DFT results

trigonal WNbS3Te (P3m1, no. 156) by rev-vdW-DF2 → enthalpy of formation -0.84 eV/atom
trigonal SnCd2Se2Te (P3m1, no. 156), under 1.5 GPa pressure by DFT (PBE) → cell volume per atom 25.7 A^3/atom
trigonal BAlN2 (P3m1, no. 156) by HSE06@PBE → calculated energy gap 5.30 eV
C11b AlCr2, uniaxial strain ε = +1% along [110] by DFT (PBEsol) → density of states within about 0.2 eV of the Fermi energy 0.848 states/eV per atom, average electron speed at the Fermi level 2.715 10⁵ m/s, strain energy 1.184 meV per atom, axial stress under uniaxial loading (tensile positive) 3.125 GPa
vanadium(III) oxybromide (VOBr), nanosheet by HSE06 hybrid DFT → calculated energy gap 2.44 eV
ilmenite zinc metastannate, +0.5% isotropic strain within the (0001) plane by PET-OMat-S (machine-learned potential) → cell volume per atom 12.0 A^3/atom
CuAu-ordered In0.5Ga0.5P (P-4m2, no. 115) by GW (G₀W₀@PBE) → calculated energy gap 1.34 eV [experimental value: In0.5Ga0.5P (alloy, F-43m): band gap 1.85 eV (direct)]
stephanite (Ag5SbS4), -1% isotropic strain within the (010) plane by DFT (PBEsol) → strain energy 0.577 meV per atom, average in-plane stress (tensile positive) -0.166 GPa
monoclinic ordered ZnSe0.75Te0.25 (Cm, no. 8) by DFT (PBE) → directionally averaged hole effective mass (harmonic mean) 0.206 mₑ
α-PbO2-type tin dioxide, uniaxial strain ε = -0.75% along [100] by r2SCAN meta-GGA → cell volume per atom 11.8 A^3/atom [experimental value: unstrained SnO2 (P42/mnm): volume 11.92 Å³/atom (diffraction)]
tetragonal BST50 (BaSrTi2O6) (P4/mmm, no. 123), uniaxial strain ε = +1% along [001] by DFT (PBE) → mean lateral strain ε_lat -0.247 %
orthorhombic ZnMnO2 (Pmc21, no. 26), -3% isotropic strain within the (001) plane by DFT (PBE) → magnetic moment 1.25 μB per atom
hexagonal ordered Sn0.5Ge0.5 (P63/mmc, no. 194) by r²SCAN+rVV10 (remark: doubtful) → DOS at the Fermi level 0.441 states/eV per atom, average electron speed at the Fermi level 10.78 10⁵ m/s
P, sheet, -0.8% biaxial strain in its plane by DFT (PBE) (remark: without LO-TO splitting) → highest Γ-point phonon frequency 466 1/cm
orthorhombic Ta5CrK2O15 (Cmmm, no. 65) by PBE+U → magnetic moment 0.13 μB per atom
tetragonal CuLiBr2 (P-4m2, no. 115), -1.5% isotropic strain within the (001) plane by PET-MAD-S 1.6+D3(BJ) (machine-learned potential) → cell volume per atom 22.3 A^3/atom
HfV4C3 (P63/mmc) by DFT (PBEsol) → cell volume per atom 10.9 A^3/atom
SnBiSbSe4, sheet by DFT (PBE) → average in-plane Young's modulus of the sheet 80.72 N/m
monoclinic SnGeSi4O12 (C2, no. 5), (001) in-plane biaxial strain of -2.4%, no out-of-plane cell relaxation by RPBE (remark: doubtful) → directionally averaged hole effective mass (harmonic mean) 3.810 mₑ
rhombohedral ordered NaCl0.5Br0.5 (R-3m, no. 166) by DFT (PBE) → minimum optical phonon frequency ω_min at the Γ point (imaginary modes negative) 86.28 1/cm, one-third of the trace of the high-frequency dielectric tensor 2.669, polarization-averaged long-wavelength refractive index 1.634, birefringence (ne − no) -0.006
orthorhombic VTiSi4 (Amm2, no. 38) by PET-OMat-S (machine-learned potential) → enthalpy of formation -0.43 eV/atom
cubic Ni20Ti3B6 (Fm-3m, no. 225) by DFT (PBE) → magnetic moment 0.00 μB per atom
TaAl2 (Cmmm) by r2SCAN meta-GGA → calculated energy gap 0.00 eV
CoTiNiAl (Pmmm), on the lattice of CoPtNiAl by DFT (PBE) → density of states within about 0.2 eV of the Fermi energy 0.887 states/eV per atom, average electron speed at the Fermi level 2.952 10⁵ m/s, largest local magnetic moment (spin contribution) 0.000 Bohr magnetons